Q: What does SOGGA give for TiAlS3 (Pnma)?
A: The net spin moment is 0.2 μB per atom.

Task: estimate the HSE06+SOC result for Rb2MnCl6 (Fm-3m) (spins up-up-down-down).
Answer: calculated band gap Eg 2.3 eV

Q: What does DFT (r2SCAN) give for SrAu₂Se₂ (C2/c) (remark: doubtful: it includes the strain energy of another functional's geometry)?
A: The E_form is -0.8 eV per atom.

When unstrained C4H10N2O4 (Pccn) is measured, the volume is 8.60 Å³/atom (293 K, diffraction).
Q: What does rVV10 give for C₄H₁₀N₂O₄ (Pccn) (under biaxial strain of -1% in the (010) plane)?
A: The average volume per atom is 8 Å^3/atom.

Q: What does DFT (r2SCAN) give for Zn2In2GaGe (P-1) (P-1 order with 67% unlike pairs)?
A: The average volume per atom is 20 Å^3/atom.

Task: estimate the DFT (r2SCAN) result for Hg₈S₆TeSe (Pm) (remark: doubtful: two programs disagree under PBEsol).
Answer: average volume per atom 28 Å^3/atom

Q: What does EAM (force field) give for ordered W₀.₅Mo₂.₅Al (P4̄m2)?
A: The frequency of the lowest Γ-point optical mode (negative values denote imaginary frequencies) is 142.0 cm⁻¹.

Task: estimate the DFT (r2SCAN) result for Ti₅Co₆Ni (Immm).
Answer: lattice parameter a 3.992 angstrom, lattice parameter b 6.217 angstrom, cell parameter along the c axis 11.90 angstrom, D_calc 7.329 g/cm^3, mean nearest-neighbour (NN) spacing 2.453 angstrom and shortest Co–neighbor distance in the first coordination shell 2.415 angstrom

Task: estimate the DFT (r2SCAN) result for CsScS2 (P63/mmc) (on the lattice of CsTmS2).
Answer: Voigt–Reuss–Hill shear modulus 23.63 GPa, E_Hill 57.39 GPa, elastic stiffness c11 65.57 GPa, elastic stiffness c12 18.43 GPa and elastic stiffness c13 14.01 GPa

Task: estimate the HSE06+D3(BJ) result for CH₇F₅N₆O₂S (P1̄) (pressurized to 1 GPa) (remark: doubtful).
Answer: average electron effective mass 8.81 m0

Task: estimate the HSEsol result for TiNiCu₄Al₂ (Pmmm) (+2% biaxial strain in (010), no Poisson relaxation).
Answer: calculated band gap Eg 0.0 eV

Task: estimate the SG4 result for KVN₂ (Fd3̄m).
Answer: bulk modulus B 109 GPa